Task: estimate the DFT (r2SCAN) result for Ge1 O3 Sn1 [R-3].
Answer: volume 15.4 Å³/atom

When SrMg2 (P63/mmc) is measured, the volume is 31.40 Å³/atom (diffraction).
Task: estimate the DFT (r2SCAN) result for C14 SrMg2.
Answer: volume 31.4 Å³/atom

Q: What does DFT (r2SCAN) give for In1 O1 Ti3 [Pm-3m]?
A: The volume is 14.9 Å³/atom.

Task: estimate the r2SCAN+rVV10 result for I5 Ta3 Te3 Ti1 [R3m].
Answer: volume 29.1 Å³/atom